## SrGaTaO5 in C2/c, #15, uniaxially strained by -0.75% along [010]
BEEF-vdW results
calculated electronic band gap: 3.74 eV

## ordered Sn0.5Ge0.5Se in P2_1/c, #14
hybrid DFT (HSE06) results
calculated electronic band gap: 1.25 eV

## Zr3GeO8 in I-42m, #121, at 4.5 GPa
hybrid DFT (HSE06) results
calculated electronic band gap: 5.81 eV

## RhZn7 in Fm-3m, on the lattice of RhPd7
hybrid DFT (HSE06) results
calculated electronic band gap: 0.00 eV

## SnBi4S7 in Cm, #8, uniaxially strained by -1.5% along [100]
DFT (PBEsol) results
calculated electronic band gap: 0.24 eV

## AgIn2F7 in R-3m, -1.5% uniaxial strain along [0001]
DFT (PBEsol) results
calculated electronic band gap: 0.46 eV

## CrNiPd6 in P4/mmm, #123
DFT (r2SCAN) results
remark: not the ground state
calculated electronic band gap: 0.00 eV

## K4Au2PBi in Amm2, #38, uniaxial ε_[100] = +2%, ε⊥ = 0
DD-r²SCANH results
calculated electronic band gap: 1.79 eV

## Mg2Pd2TeSeO12 in C2, #5
HSE03 results
calculated electronic band gap: 3.21 eV

## Ag3Cd2AsO6 in C2/m, #12
DFT (r2SCAN) results
calculated electronic band gap: 0.43 eV

## lithium zinc germanate in I-42m, #121
hybrid DFT (HSE06) results
calculated electronic band gap: 4.91 eV

## Zr3PdNiCuAl3 in P-6, #174, ε_biax = +1.5% in the (11-20) plane, all other strains zero
HSEsol+SOC results
calculated electronic band gap: 0.00 eV

## mercury telluride in P6_422, #181
PBEsol+D3(BJ) results
calculated electronic band gap: 0.00 eV
experiment: HgTe (F-43m): band gap 0.0 eV (300 K)

## V2Pt2S6TeSe in P1, #1, (001)-layered antiferromagnetic order
rVV10 results
calculated electronic band gap: 0.00 eV

## Ti2MnIr2PdAl2 in P-4m2, #115
DFT (LDA) results
calculated electronic band gap: 0.00 eV

## Fe3Zn in I4/mmm
PBEsol+SOC results
calculated electronic band gap: 0.00 eV

## Cd3PbS3Se in P4/mmm, #123, in the Cd3HgS3Se lattice
TM results
calculated electronic band gap: 0.00 eV

## Mg7Tl in P-6m2, #187
hybrid DFT (HSE06) results
calculated electronic band gap: 0.00 eV

## holmium polonide in I4/mmm, #139, biaxial ε∥ = +1%, (001) plane
hybrid DFT (HSE06) results
calculated electronic band gap: 0.00 eV

## SnSi8C in R3m, #160, uniaxially strained by -1.6% along [11-20]
DFT (LDA) results
calculated electronic band gap: 0.00 eV

## indium oxide in C2/m, #12
hybrid DFT (HSE06) results
calculated electronic band gap: 2.02 eV
experiment: In2O3 (bixbyite): band gap 2.7 eV (approximate, at zone centre, ARPES)

## Ca2AlCrF10 in P-1
SCAN0 results
calculated electronic band gap: 7.29 eV

## Mg2RuFeO6 in R3, #146, R3 ordering, 23% unlike pairs
HSEsol results
remark: doubtful: the run may have ended in a false, metastable or unconverged electronic or spin state
calculated electronic band gap: 2.23 eV

## niobium diarsenide in C2/m, #12, initial symmetry C2/m
DFT (r2SCAN) results
calculated electronic band gap: 0.00 eV
experiment: band gap 0 eV (a metal, no gap)